formula; symmetry; functional; remark; atomic volume [Å^3/atom]; measured
monoclinic InSeI; C2/m; SevenNet-l3i5+D3(BJ) (machine-learned potential); doubtful: it relaxed to a cell whose proportions differ from the given one's by over 8%; 34.4; InSeI (I41/a): volume = 36.45 Å³/atom (diffraction)